Q: What does r2SCAN give for the hafnium tungsten selenide Hf₉W₄Se (P6₃/mmc, no. 194)?
A: The atomic volume is 20.3 Å3/atom.

Q: What does r2SCAN+rVV10 give for BaCdO2 (Pnma)?
A: The atomic volume is 16.7 Å3/atom.
Experiment gives BaCdO2 (Pnma) a volume of 16.86 Å³/atom (diffraction).